First-principles data

ordered Na0.125Li0.875Mg0.5Cd0.5Bi (space group I-4m2) / r2SCAN+rVV10 with the gap of HSE06, with independent particles / film's extinction coefficient k at 365 nm 2.37 / film's refractive index n at 365 nm 3.98
CdScInO4 (space group Pnma) / r2SCAN with independent particles and HSE06's gap / Abbe number 24.2
Si16BC14N (space group Pmm2) / an optimally tuned hybrid (PBE-based) / tuned share of exact exchange at short range 25.4 % / spread of the Wannier function that it's tuned on 2.00 Å²
HfN (space group P6_3/mmc), spin polarisation off / r²SCAN / volume 11.6 Å³/atom; vs observed: HfN (Fm-3m): volume 11.53 Å³/atom (diffraction)
In6Te11Se4 (space group Cm) / r2SCAN+rVV10 / net magnetic moment 0.00 μB/atom
GaPSe4 (space group I-4) / r²SCAN / shear modulus 15 GPa / Young's modulus 37 GPa
Cs4Fe3AuAl3H18 (space group P-1) / r2SCAN+rVV10 / density 3.70 g/cm³ / energy above competing phases 23 meV/atom / cohesive energy 2.81 eV/atom
Ca6MgZrIr (space group P4/nmm) / r²SCAN (remark: the magnetic order is undecided) / largest atomic moment 0.09 μB / magnetisation 0.02 T / size of the spin polarisation at Fermi level 21 %
SrIn2AsP (space group P-3m1) / G0W0 with spin-orbit coupling / calculated band gap 0.74 eV
Tl3FeS4 (space group C2) / r²SCAN (remark: the magnetic order is undecided) / largest atomic moment 3.62 μB / magnetisation 0.00 T
Si2OS3 (space group P-4n2) / r²SCAN / formation energy -1.29 eV/atom
RbHgCd2Te3 (space group P4_2/mnm) / r²SCAN / density 5.70 g/cm³ / energy above competing phases 26 meV/atom / cohesive energy 2.08 eV/atom
YTcRu (space group Cmcm), (010) facet / r²SCAN / work function 3.04 eV
zinc-blende Sn0.5Si0.5, temperature: 300, mass of: Si, mass: 72.6 / Boltzmann equation in r2SCAN+rVV10, with Si's mass set to 72.6 / share of the lattice thermal conductivity that is tunnelling between modes at 300 K by the Boltzmann equation in r2SCAN, with one element's mass changed 0.65 % / share of the heat-carrying phonons' scattering that is by four-phonon collisions at 300 K by the Boltzmann equation in r2SCAN, with one element's mass changed 12.9 % / free path beyond which half of the heat is carried at 300 K by the Boltzmann equation in r2SCAN, with one element's mass changed 448.0 nm / lattice thermal conductivity along a at 300 K by the Boltzmann equation in r2SCAN, with one element's mass changed 50.57 W/(m K) / lattice thermal conductivity along b at 300 K by the Boltzmann equation in r2SCAN, with one element's mass changed 50.57 W/(m K) / lattice thermal conductivity along c at 300 K by the Boltzmann equation in r2SCAN, with one element's mass changed 50.57 W/(m K)
4Hb-TaS2 / r²SCAN / root-mean-square Fermi velocity 4.24 10⁵ m/s / plasma frequency along a 4.25 eV / plasma frequency along b 4.25 eV / plasma frequency along c 1.10 eV / mean plasma frequency within the layers in r2SCAN 4.25 eV
LiNbO3-type ZnGeO3, temperature: 300, bands: hse06, carriers: electrons, doping: 19 / phonons at Γ and the response to a field (r2SCAN) / static permittivity, as AMSET was given it 17.9 / polar phonon's effective energy 71 meV
PbSe2 (space group Pa-3) / r2SCAN+rVV10 / density 6.56 g/cm³ / energy above competing phases 67 meV/atom / cohesive energy 3.21 eV/atom
MgHfWO6 (space group R3) / HSE / calculated least direct gap 4.85 eV / calculated band gap with spin-orbit coupling 4.67 eV
Zn2GeTe4 (space group I-4), temperature: 600, bands: hse06, carriers: electrons, doping: 19 / strained cells' stresses (r2SCAN+rVV10) / longitudinal modulus, as AMSET was given it 69 GPa
CaTa2O6 (space group P-31m), gap: HSE06, wavelength: 589, thickness: 500 / r²SCAN / calculated Kane energy of the transition across the least direct gap 0.24 eV
KAu5 (space group P6/mmm) / GGA-PBEsol / phonon-limited resistivity at 300 K 9.4 μΩ cm
HfO2 (space group Pca2_1), temperature: 300 / Boltzmann equation in PET-OMat, on a structure that the potential relaxed and DFT didn't / mean lattice thermal conductivity at 300 K by the Boltzmann equation in a learned potential 8.44 W/(m K) / lattice thermal conductivity in its best direction at 300 K by the Boltzmann equation in a learned potential 8.78 W/(m K) / lattice thermal conductivity in its worst direction at 300 K by the Boltzmann equation in a learned potential 8.27 W/(m K) / ratio of the best direction's lattice thermal conductivity to the worst's at 300 K by the Boltzmann equation in a learned potential 1.06 / mean lattice thermal conductivity with one isotope of each element at 300 K by the Boltzmann equation in a learned potential 8.47 W/(m K) / mean width of the phonons, as a share of their frequency, at 300 K by the Boltzmann equation in a learned potential 2.02 %; vs observed: HfO2 (phase not stated): thermal conductivity 1.7 W/(m K)
Cu2Ta4O11 (space group P2/c) / Boltzmann equation in r2SCAN+U / share of the lattice thermal conductivity that is tunnelling between modes at 300 K by the Boltzmann equation in r2SCAN+U 47.52 % / mean width of the phonons, as a share of their frequency, in r2SCAN+U at 300 K 4.5 % / mean lattice thermal conductivity in r2SCAN+U at 300 K 1.57 W/(m K)
NiSiO4 (space group P-3m1), temperature: 600, bands: hse06, doping: 21 / Boltzmann transport at a constant relaxation time (r2SCAN's bands fitted to HSE06's, with spin-orbit coupling) / Seebeck coefficient with 10²¹ electrons per cm³ at 600 K from the bands alone -169 μV/K / conductivity mass with 10²¹ electrons per cm³ at 600 K 1.64 mₑ / complexity factor with 10²¹ electrons per cm³ at 600 K 3.3 / peak power factor with electrons at 600 K for 10 fs 48.9 μW/(cm K²) / peak power factor with electrons at 600 K for 10 fs along the best axis 73.4 μW/(cm K²) / ratio of the best axis's peak power factor with electrons at 600 K to the worst axis's at that doping 1000
monoclinic CuO (space group C2/c) / r2SCAN+U with independent particles and r2SCAN+U's gap / spread of the onset of absorption between polarisations 0.12 eV / electronic permittivity by independent particles 6.55 / absorption coefficient at 589 nm 6.37 per μm / limiting solar efficiency of a film 30 nm thick 5.5 %; vs observed: electronic permittivity 6.45 (polycrystal, ellipsometry)
MnGaN2 (space group Pna21) / r²SCAN / density 5.51 g/cm³ / energy above competing phases 198 meV/atom / cohesive energy 4.33 eV/atom
Co2Pt (space group Immm), (031) facet / r²SCAN / work function 5.06 eV
Cs2PbGe (space group P-42c), temperature: 300 / r²SCAN / lattice thermal conductivity in its best direction at 300 K by the Boltzmann equation in r2SCAN 0.17 W/(m K) / mean lattice thermal conductivity with one isotope of each element at 300 K by the Boltzmann equation in r2SCAN 0.17 W/(m K) / share of the heat-carrying phonons' scattering that is by four-phonon collisions at 300 K by the Boltzmann equation in r2SCAN 9.2 % / free path beyond which half of the heat is carried at 300 K by the Boltzmann equation in r2SCAN 19.3 nm / lattice thermal conductivity along a at 300 K by the Boltzmann equation in r2SCAN 0.17 W/(m K) / lattice thermal conductivity along b at 300 K by the Boltzmann equation in r2SCAN 0.17 W/(m K)
SrLa2Be2P4ON10 (space group P4bm) / r²SCAN / net magnetic moment 0.00 μB/atom
Ag2BeSiO4 (space group I-4) / r²SCAN / net magnetic moment 0.00 μB/atom
K3CuSn4 (space group Pmmn), carriers: holes, per-atom: 0.05 / r²SCAN / superconducting temperature with 0.05 holes per atom in r2SCAN 4.7 K / superconducting temperature by anisotropic theory with 0.05 holes per atom in r2SCAN 4.8 K / electron-phonon coupling λ with 0.05 holes per atom in r2SCAN 1.00 / logarithmic mean energy of the phonons that couple with 0.05 holes per atom in r2SCAN 5.8 meV
RbIrNbO6 (space group Cm) / r²SCAN / bulk modulus 102 GPa